First-principles data

We ran r2SCAN+D3(BJ) on monoclinic ordered Hf₀.₅Ti₀.₅O₃ (Pm) and found that its density is 6.235 g/cm³, its mean distance to the nearest neighbour is 1.773 Å, its lattice constant a is 3.971 Å, its lattice constant b is 3.085 Å, its lattice constant c is 7.063 Å and its β of the conventional cell is 97.23 °.
We ran DFT (r2SCAN) on hexagonal Ta₄Ni₃ (P6/mmm) and found that its density is 14.67 g/cm³, its mean distance to the nearest neighbour is 2.546 Å, its lattice constant a is 4.863 Å, its lattice constant c is 4.974 Å and its mean distance from Ni to its 4 nearest neighbours is 2.432 Å.
We ran DFT (r2SCAN) on tetragonal SrCuGa₃ (I4mm) and found that its density is 6.102 g/cm³, its mean distance to the nearest neighbour is 2.636 Å, its lattice constant a is 4.288 Å, its lattice constant c is 10.66 Å and its mean distance from the Ga site to its first shell of neighbours is 2.598 Å.
Experimentally, LaAsO4 (I41/a) has a = 5.169 Å (X-ray diffraction). We ran DFT (PBEsol) on scheelite-type lanthanum arsenate and found that its density is 5.838 g/cm³, its mean distance to the nearest neighbour is 1.846 Å, its lattice constant a is 5.184 Å, its lattice constant c is 11.76 Å and its mean distance from the La site to its 8 nearest neighbours is 2.498 Å.
When ZrSiO4 (phase not stated) is measured, the density is 4.65 g/cm³. When tetragonal ZrSiO₄ (zirconium silicate) (I4̄m2) is calculated with hybrid DFT (HSE06), the density is 2.187 g/cm³, the mean distance to the nearest neighbour is 1.674 Å, the lattice constant a is 8.226 Å and the mean distance from the Zr site to its 4 nearest neighbours is 1.942 Å.
When tetragonal Ca₃AsFBr₂ (P4/mmm) is calculated with DFT (r2SCAN), the density is 3.241 g/cm³, the mean distance to the nearest neighbour is 2.831 Å, the lattice constant a is 5.663 Å, the lattice constant c is 5.975 Å and the mean distance from the F site to its 4 nearest neighbours is 2.831 Å.
We ran DFT (r2SCAN) on cubic MgAu₄Sn (F4̄3m) and found that its density is 12.98 g/cm³, its mean distance to the nearest neighbour is 2.915 Å, its lattice constant a is 7.809 Å and its mean distance from the Au site to its 6 nearest neighbours is 2.761 Å.
When trigonal Pb₂SiC₃ (P3m1) is calculated with DFT (r2SCAN), the density is 8.233 g/cm³, the mean distance to the nearest neighbour is 1.985 Å, the lattice constant a is 3.520 Å, the lattice constant c is 8.996 Å and the mean distance from C to its 4 nearest neighbours is 2.096 Å.